Benchmark for BaCu4VO(PO4)4 (P4212)

Volume. Calculations give 11.96 Å³/atom with r2SCAN+U+rVV10 and 12.17 Å³/atom with r2SCAN+U. Experiment gives 12.12 Å³/atom (diffraction).